Simulation summary

Calculations on ε-TiH<sub>2</sub> with PBEsol (remark: without LO-TO splitting) yield a top optical phonon of 1372 cm⁻¹.
Calculations on TaMoC<sub>2</sub> (P-3m1, no. 164) with PET-OMAD-S (machine-learned potential) (remark: without LO-TO splitting) yield a top optical phonon of 684 cm⁻¹.
Calculations on half-Heusler LiZnN (external pressure of 15 GPa) with PET-MAD-S 1.6 (machine-learned potential) (remark: without LO-TO splitting) yield a top optical phonon of 558 cm⁻¹.
Calculations on TiB<sub>2</sub> (P6/mmm, no. 191) (at the lattice parameters of ZrB<sub>2</sub>) with PBEsol (remark: without LO-TO splitting) yield a top optical phonon of 738 cm⁻¹.
With PBEsol, we obtain for K<sub>2</sub>S (Fm-3m, no. 225) (remark: without LO-TO splitting) a top optical phonon of 166 cm⁻¹.
Calculations on Al<sub>3</sub>NP<sub>2</sub> (P3m1, no. 156) (-0.8% isotropic strain within the (11-20) plane) with PBEsol (remark: without LO-TO splitting) yield a top optical phonon of 677 cm⁻¹.
Calculations on Ir3Pt (P-6m2) with PBEsol (remark: without LO-TO splitting) yield a top optical phonon of 203 cm⁻¹.
With CHGNet 0.3.0 (machine-learned potential), we obtain for AlB2-type NbB<sub>2</sub> (+2% isotropic strain within the (11-20) plane) (remark: without LO-TO splitting) a top optical phonon of 547 cm⁻¹.
Calculations on W3Ta (P42/mmc) with r2SCAN (remark: without LO-TO splitting) yield a top optical phonon of 249 cm⁻¹.
Calculations on ε-HfH<sub>2</sub> (I4/mmm, no. 139) with PET-OMAD-S (machine-learned potential) (remark: without LO-TO splitting) yield a top optical phonon of 1359 cm⁻¹.
Calculations on NbW<sub>2</sub> (I4/mmm, no. 139) with PBEsol (remark: without LO-TO splitting) yield a top optical phonon of 252 cm⁻¹.
Calculations on cadmoselite (CdSe) (external pressure of 2 GPa) with PBEsol (remark: without LO-TO splitting) yield a top optical phonon of 196 cm⁻¹.
When SrO (Fm-3m) is measured, the highest zone-centre phonon is 224.2 cm⁻¹ (TO mode). With PBEsol, we obtain for rock-salt SrO (Fm-3m) (remark: without LO-TO splitting) a top optical phonon of 206 cm⁻¹.
Calculations on rock-salt TaC with PET-OMAD-S (machine-learned potential) (remark: without LO-TO splitting) yield a top optical phonon of 563 cm⁻¹.
With r2SCAN, we obtain for B2 TiRu (external pressure of 9 GPa) (remark: without LO-TO splitting) a top optical phonon of 249 cm⁻¹.
Calculations on Ti<sub>2</sub>CuAl (P4/mmm, no. 123) with PET-OMat-S (machine-learned potential) (remark: without LO-TO splitting) yield a top optical phonon of 309 cm⁻¹.